DFT results

- TiNbRu4Al2 (P4/mmm), -1% biaxial strain in the (001) plane: vdW-DF volume per atom 14.8 Å^3/atom
- TiMoGe4 (P2/c): DFT (r2SCAN) volume per atom 15.5 Å^3/atom
- zirconium iron telluride Zr6FeTe2 (P-62m), +3% uniaxial strain along [1-100]: PET-OMat-S (machine-learned potential) volume per atom 21.5 Å^3/atom
- Ba3Sc2O6 (I4/mmm): MACE-MPA-0 (machine-learned potential) volume per atom 17.3 Å^3/atom
- cubic double perovskite BYNO: DFT (PBEsol) volume per atom 14.9 Å^3/atom [experiment: volume 14.99 Å³/atom (diffraction)]
- ordered Hf0.5Zr0.5SiO4 (I-4m2): SevenNet-0+D3(BJ) (machine-learned potential) volume per atom 11.0 Å^3/atom
- indium gallium aluminum antimonide InGaAlSb3 (Imm2): DFT (LDA) volume per atom 29.9 Å^3/atom
- SSe3SnZr (P3m1), +1% biaxial strain in the (0001) plane: PBE+D3(BJ) volume per atom 24.8 Å^3/atom
- strontium technetium oxide Sr3Tc2O8 (R-3m): DFT (PBEsol) volume per atom 14.6 Å^3/atom
- tantalum nitride (I4_1md), -1.5% biaxial strain in the (110) plane: PET-OMat-S (machine-learned potential) volume per atom 10.7 Å^3/atom [experiment: unstrained TaN (P6/mmm): volume 11.28 Å³/atom (diffraction)]
- niobium nitride Nb4N (Pm-3m): DFT (PBEsol) volume per atom 15.4 Å^3/atom
- indium gold oxide InAu7O4 (C2/m): DFT (r2SCAN) volume per atom 18.6 Å^3/atom